Ba7MnFe6F34 (C2/m): theory against experiment

### Volume
| source | value | notes |
|---|---|---|
| r²SCAN+U | 15.29 Å³/atom | calculated |
| lab | 15.23 Å³/atom | diffraction |